Calculations on an Ir5Rh4(100) slab [No. 139] (film 4.0 angstroms in thickness) with HISS (remark: doubtful: it includes the strain energy of another functional's geometry) yield a γ_surf of 2.76 J m-2. With r2SCAN meta-GGA, we obtain for Ta3Mo [No. 51] a calculated E_gap of 0.00 eV. Calculations on Mg3PdAu [Cmcm] with TM (remark: doubtful: it includes the strain energy of another functional's geometry) yield a ΔE_f of -0.47 eV per atom. Calculations on the (11-20) surface of CuTiGe [P63mc] (8.1 Å film) with HSE06 hybrid DFT (remark: doubtful: it includes the strain energy of another functional's geometry) yield a γ_surf of 1.67 J m-2. With r2SCAN meta-GGA, we obtain for a HfTiGe(001) slab [No. 139] (film 14.7 angstroms in thickness) a mean nearest-neighbor separation of 2.708 Å, a height difference between the highest and lowest nuclei in the film of 12.17 Å and a minimum interatomic distance of 2.673 Å. With r2SCAN+rVV10, we obtain for Sn replacing P in KZnP [No. 194] (1 out of 8) (remark: doubtful: the moment doesn't fit the electron count, so bands are partly filled on this k-mesh) a total spin magnetic moment of the cell of 0.556 Bohr magnetons and a largest local magnetic moment (spin contribution) of 0.098 Bohr magnetons. With SevenNet-0 (machine-learned potential), we obtain for a neutral F vacancy in BaO2F [No. 160] (32-atom supercell, referenced to the pure elements) a defect formation energy of 2.33 eV. Calculations on a ScInZnSe3(001) slab [No. 11] (film 9.7 angstroms in thickness) with WC yield an IP of 5.17 eV. With r2SCAN meta-GGA, we obtain for a neutral La self-interstitial in LaCuAuGe2 [No. 119] (25-atom supercell) a largest atomic shift in the host crystal of 2.580 Å. Experimentally, NbTe4 (P4/mcc) has a volume of 27.67 Å³/atom (diffraction). Calculations on NbTe4 [P4/mcc] with SCAN yield an atomic volume of 29.7 Å^3/atom. With r2SCAN meta-GGA, we obtain for a neutral Zn antisite on the Pt site (site 3 of 4) in Pt9ZnSn2 [No. 123] (24-atom supercell) an average nearest-neighbor outward relaxation at the defect site of -0.035 Å and a largest atomic shift in the host crystal of 0.065 Å. With HSE06 hybrid DFT, we obtain for a neutral Cr vacancy in BiCrF6 [No. 148] (32-atom supercell) a calculated largest E_g near the Fermi energy of 3.843 eV, a calculated energy gap between occupied and unoccupied states of 0.684 eV, a total spin magnetic moment of the cell of 6 Bohr magnetons and a largest local magnetic moment (spin contribution) of 2.740 Bohr magnetons. With r2SCAN meta-GGA, we obtain for a neutral La vacancy in LaAuCu4 [F-43m] (24-atom cell, from the pure elements) (remark: doubtful) a defect formation energy of 3.44 eV. With HSE06 hybrid DFT, we obtain for a Na2LiPSe4(100) slab [No. 82] (film 3.6 angstroms in thickness) a calculated E_gap of 3.00 eV. Calculations on a Fe2Pd6Au(001) slab [No. 69] (film 11.7 angstroms in thickness) with EAM (force field) yield a γ_surf of 1.67 J m-2. With rev-vdW-DF2, we obtain for AuSn3Sb [P21/c] (remark: doubtful: it includes the strain energy of another functional's geometry) a ΔE_f of 0.05 eV per atom. Calculations on Cd3Zn13Au2Se12Te6 [P1] (far pair) with HSE06 hybrid DFT (remark: doubtful: it includes the strain energy of another functional's geometry) yield an E(pair) − E(isolated defects) of 0.022 eV. With GGA-PBEsol, we obtain for MoIr2Co [Cmcm] a near-Fermi-level density of states (DOS, window half-width ≈ 0.4 eV) of 0.831 states/eV per atom. Calculations on a (11-20) film of BaAuSn (about 12 Å thick) with r2SCAN meta-GGA yield a near-Fermi-level density of states (DOS, window half-width ≈ 0.2 eV) of 0.549 states/eV per atom. With r2SCAN meta-GGA, we obtain for the (110) surface of CaSc4Zn5 [P4/mmm] (4.7 Å film) a γ_surf of 1.28 J m-2. Calculations on the (110) surface of tungsten diarsenide (WAs2) [No. 36] (film 12.6 angstroms in thickness) with HSE06 hybrid DFT (remark: doubtful: it includes the strain energy of another functional's geometry) yield a γ_surf of 1.89 J m-2. Calculations on a neutral Ir vacancy (next to 7 Hf and 4 Ir) in Hf6Ir5Rh [No. 2] (24-atom supercell, referenced to the pure elements) with r2SCAN meta-GGA yield a defect formation energy of 2.58 eV. With GGA-PBEsol, we obtain for a NiCuTe(001) slab [No. 129] (film 5.8 angstroms in thickness) (remark: doubtful: the k-mesh, or the interpolation on it, may be too coarse) a near-Fermi-level density of states (DOS, window half-width ≈ 0.2 eV) of 0.923 states/eV per atom. With r2SCAN meta-GGA, we obtain for a neutral Pd vacancy (site 2 of 4) in Ba2Pd3As3 [No. 71] (32-atom supercell) a near-Fermi-level density of states (DOS, window half-width ≈ 0.4 eV) of 0.313 states/eV per atom. Calculations on a neutral S-on-Se antisite (site 1 of 7) in ZrSn3SSe7 [P1] (24-atom cell) with HSE06+D3(BJ) yield a calculated largest E_g near the Fermi energy of 0.511 eV and a calculated energy gap between occupied and unoccupied states of 0.511 eV. With r2SCAN meta-GGA, we obtain for Zr3TiTa6Si8 [No. 1] a density ρ of 9.246 g/cm³, a mean nearest-neighbor separation of 2.550 Å, a lattice parameter a of 6.665 Å, a lattice parameter b of 6.823 Å, a c-axis lattice parameter of 6.826 Å and a mean bond length at the Ti site for 12-fold coordination of 2.982 Å. Calculations on FeIr2 [No. 15] with r2SCAN meta-GGA yield a near-Fermi-level density of states (DOS, window half-width ≈ 0.4 eV) of 0.952 states/eV per atom and a largest local magnetic moment (spin contribution) of 3.180 Bohr magnetons. With r2SCAN+rVV10, we obtain for Bi substituting for Pt in 1T-PtSe2 [P-3m1] (1 in 9) (remark: doubtful: it includes the strain energy of another functional's geometry) an energy of substitution of 1.35 eV. With r2SCAN meta-GGA, we obtain for the (11-20) surface of SrZnSi [P63/mmc] (8.5 Å film) an IP of 3.60 eV. With r2SCAN meta-GGA, we obtain for a neutral La vacancy in SrLaAg2Ge2 [No. 164] (24-atom supercell, referenced to the pure elements) (remark: doubtful: it includes the strain energy of another functional's geometry) a defect formation energy of 4.46 eV. With r2SCAN meta-GGA, we obtain for Hg substituting for Tl in CsTlTe [P3m1] (1 in 9) a total spin magnetic moment of the cell of 1 Bohr magnetons and a largest local magnetic moment (spin contribution) of 0.176 Bohr magnetons. With r2SCAN+SOC, we obtain for a neutral In antisite on the Au site in TiAuIn2 [No. 123] (32-atom supercell, referenced to the pure elements) a defect formation energy of 0.60 eV.